First-principles data

Within MS-PBEl, VMnFeMg (space group F-43m) (remark: doubtful) is found to have an atomic volume of 14.7 Å³ per atom. AlGa6NSb6 (space group Imm2, orthorhombic) was studied in PET-OMAD-S (machine-learned potential), where its atomic volume equals 25.1 Å³ per atom. Within SevenNet-0 (machine-learned potential), Tl2ZnSnSe4 (space group I-42m) is found to have an atomic volume of 28.7 Å³ per atom. As measured, TiO2 (P42/mnm) has a volume of 10.41 Å³/atom (diffraction). Within Buckingham (force field), titania (space group P6_3/mmc, hexagonal) is found to have an atomic volume of 25.5 Å³ per atom. Within r2SCAN, MgZn3W4O16 (space group C2) is found to have an atomic volume of 11.0 Å³ per atom. Within MACE-MPA-0 (machine-learned potential), Ag2Cr2S6Sn (space group C2, monoclinic) is found to have an atomic volume of 22.6 Å³ per atom. When PdTi2 (I4/mmm) is measured, the volume is 16.00 Å³/atom (diffraction). Within PET-OMAD-S (machine-learned potential), MoSi2-type PdTi2 (space group I4/mmm, tetragonal) is found to have an atomic volume of 15.5 Å³ per atom. AlCu4Ni2 (space group R3m, rhombohedral) (under biaxial strain of -0.8% in the (0001) plane) was studied in EAM (force field), where its atomic volume equals 12.0 Å³ per atom. Bi2Hf2PdRu (space group I-42d, tetragonal) was studied in PBEsol, where its atomic volume equals 21.5 Å³ per atom. Within Stillinger-Weber (force field), Hg2Zn3Te5 (space group I-4m2) (-1.5% biaxial strain in the (001) plane) is found to have an atomic volume of 30.0 Å³ per atom. Within r2SCAN, CdGeO6Zn3 (space group R3m, rhombohedral) is found to have an atomic volume of 11.9 Å³ per atom. Within MACE-MPA-0 (machine-learned potential), CoMo2Nb3 (space group Cmmm, orthorhombic) is found to have an atomic volume of 16.2 Å³ per atom.